{"formula": "trigonal sulfur", "sg": "P3221", "experimental value": "S (Fddd): volume = 25.76 Å³/atom (298 K, diffraction)", "xc": "PBE", "remark": "doubtful", "cell volume per atom [Å3/atom]": 34.0}